Q: What does PBEsol give for orthorhombic Dy₄GaS₉Sb (space group Aea2, no. 41)?
A: The ΔHf is -1.61 eV atom⁻¹.

Task: estimate the r2SCANh result for hexagonal perovskite Ba₃MgO₉Sb₂.
Answer: calculated band gap Eg 4.82 eV

Task: estimate the r2SCANh result for cadmium chromium sulfide thiospinel.
Answer: net magnetization 0.86 μB per atom
Measurements on it find a saturation moment per atom of 0.8571 μB.

Task: estimate the r2SCAN+D4 result for zincblende cadmium sulphide.
Answer: cell parameter a 5.856 Å
In the lab, CdS (F-43m) shows a = 5.83 Å (cF8).

Task: estimate the r2SCAN result for monoclinic lanthanum magnesium titanate (La₂MgTiO₆) (space group P2₁/c, no. 14).
Answer: atomization energy per atom 6.70 eV atom⁻¹

Q: What does optB86b-vdW give for EuMnO3 (space group Pnma)?
A: The cell parameter a is 5.394 Å, the lattice constant b is 7.619 Å and the cell length c is 5.388 Å.
When it is measured, a = 5.866, b = 7.448, c = 5.34 Å (diffraction, on the paper's own axes).

Task: estimate the PBE+U result for hauerite (manganese disulfide) (space group Pa3̄, no. 205) (remark: in its own antiferromagnetic order).
Answer: net magnetization 0.00 μB per atom

Task: estimate the B3LYP result for tolbachite (CuCl2) (space group C2/m) (remark: it relaxed far from the starting structure).
Answer: calculated direct band gap 3.07 eV